{"compound": "CN2OS2", "space_group": "P212121, No. 19", "system": "2 GPa", "method": "HSE06+D3(BJ)", "calculated lowest direct band-gap energy E_dir [eV]": 3.526}
{"compound": "Zr3Sn", "space_group": "P63/mmc", "method": "GGA-PBEsol", "mean atomic volume [Å3/atom]": 21.5, "experimental value": "Zr3Sn (Pm-3n): volume 22.31 Å³/atom (diffraction)"}
{"compound": "AlCu2Rh", "space_group": "P4/mmm, No. 123", "method": "r²SCAN", "300 K lattice-scattering resistivity in the basal plane [μΩ-cm]": 8.309, "300 K lattice-scattering resistivity along c [μΩ-cm]": 21.41, "λ": 0.293, "300 K electron mean free path [nm]": 14.95}
{"compound": "RuBa2H6", "space_group": "Fm-3m, No. 225", "method": "GGA-PBEsol", "K0 [GPa]": 45}
{"compound": "YZrF6", "space_group": "Fm-3m", "system": "+0.5% uniaxial strain along [110]", "method": "HSE06", "remark": "without LO-TO splitting", "maximum zone-center phonon frequency (no LO-TO splitting) [cm-1]": 567}
{"compound": "GaNi2Sr2Ge", "space_group": "P4mm, No. 99", "method": "GGA-PBEsol", "DOS near EF (about ±0.2 eV) [states/eV per atom]": 0.793, "arithmetic mean of the Voigt and Reuss shear moduli [GPa]": 19.19, "E_VRH [GPa]": 49.03, "elastic modulus C11 [GPa]": 105.3, "elastic modulus C12 [GPa]": 10.97, "elastic modulus C13 [GPa]": 26.35}
{"compound": "Ta2TiCN2", "space_group": "P3m1, No. 156", "system": "in the TiW2CN2 lattice", "method": "r²SCAN", "magnetization M [μB/atom]": 0.10}
{"compound": "PdPt6Mg", "space_group": "Fm-3m, No. 225", "method": "EAM (force field)", "mean atomic volume [Å3/atom]": 15.2}